DFT results

HSE06 predicts that RbInW2O8 in P-3m1 has a calculated least direct gap of 6.35 eV.
HSE06 gives PaAu3Mg2O6 in P6322 a calculated least direct gap of 3.10 eV.
HSE06 predicts that rhombohedral cesium triiodogermanate has a calculated least direct gap of 1.09 eV. Experimentally, it has a band gap of 1.6 eV.
r2SCAN predicts that La2SF4 in R-3m has a calculated least direct gap of 3.90 eV.
r2SCAN+rVV10 gives strontium titanium trioxide in R-3c a calculated least direct gap of 2.35 eV. In experiments on SrTiO3 (perovskite, Pm-3m), the smallest direct gap is 3.75 eV (ellipsometry).
r2SCAN predicts that K12VO17P3 in P1 (spin-paired calculation) has a calculated least direct gap of 3.59 eV.
HSE06 predicts that SnCdLi2Se4 in Pmn21 has a calculated least direct gap of 2.31 eV. Experimentally, SnCdLi2Se4 (Pna21) has a band gap of 2.2 eV (powder, diffuse reflectance).
HSE06 gives MoY2Te3O12 in Pnma a calculated least direct gap of 4.14 eV.
HSE06 predicts that K4SnO4 in P-1 has a calculated least direct gap of 4.07 eV.
HSE06 gives BaSbO2Cl in P4/nmm a calculated least direct gap of 2.55 eV.
HSE06 predicts that K4CaC3N6 in Im-3m has a calculated least direct gap of 5.22 eV, a density of 2.34 g/cm³ and an energy above competing phases of 35 meV/atom.
r2SCAN+rVV10 gives scandium oxysulphide in P-3m1 a calculated least direct gap of 3.27 eV.
HSE06 predicts that SnO2 in Pnma has a calculated least direct gap of 3.26 eV. In the lab, SnO2 (P42/mnm) shows a band gap of 3.6 eV (bulk).
HSE06 predicts that ordered Mg0.5Zn0.5O in I41/amd has a calculated least direct gap of 4.89 eV. As measured, Mg0.5Zn0.5O (alloy, P63mc) has a band gap of 4.5 eV (film).
HSE06 gives chalcopyrite CGSe a calculated least direct gap of 1.41 eV. Measurements on it find a band gap of 1.68 eV (chalcopyrite).
HSE06 predicts that V2Ba2NaKO8 in P-3m1 has a calculated least direct gap of 5.44 eV.